[r2SCAN] Ag2FeO4 [Fd-3m, No. 227]: compression modulus = 105 GPa
[r2SCAN+rVV10] Sc5O7 [C2/m, No. 12]: net magnetic moment μ = 0.0 μB/atom
[r2SCAN] Fe2B [P-62m, No. 189]: cell volume per atom = 9 Å3/atom; vs measured: Fe2B (I4/mcm): volume 9.24 Å³/atom (diffraction)
[r2SCAN+rVV10] MgNiGa2 [Cmcm, No. 63]: ρ = 6.13 g/cm³, decomposition energy (negative if stable) = -2 meV/atom, cohesive energy (E_coh) = 3.53 eV per atom, total density of states (TDOS) at E_F = 0.34 per eV per atom
[r2SCAN] Co3NiCu8 [P-3m1]: formation energy from the elements = 0.1 eV per atom
[r2SCAN] IrBe [Pm-3m, No. 221]: spin polarization of the current (negative for minority spin) = 0.00 %, lowest plasma frequency ω_p along any direction = 10.07 eV, maximum plasma frequency over all directions = 10.07 eV, ρ_0λ = 4.8 10⁻¹⁶ Ω m², (ρλ)_min (best transport axis) = 4.8 10⁻¹⁶ Ω m², resistivity × electron MFP, worst axis = 4.8 10⁻¹⁶ Ω m²
[r2SCAN] Ag6PtF12 [R-3, No. 148]: elastic shear modulus = 10 GPa, Young's modulus E = 30 GPa
[r2SCAN] La6SnGe2S14 [P3, No. 143]: formation energy from the elements = -1.8 eV per atom
[r2SCAN] Ta5Nb3C4 [Pm]: net magnetic moment μ = 0.0 μB/atom
[r2SCAN] CuZn32Se32 (01-12) surface [R3m, No. 160]: CH4 adsorption energy ΔE_ads in the molecular state from r2SCAN = -0.09 eV
[r2SCAN] GdLuO3 [Pnma, No. 62]: ρ = 9.13 g/cm³, decomposition energy (negative if stable) = 49 meV/atom, cohesive energy (E_coh) = 7.09 eV per atom
[r2SCAN] ScBe4C2N [R3m, No. 160]: net magnetic moment μ = 0.0 μB/atom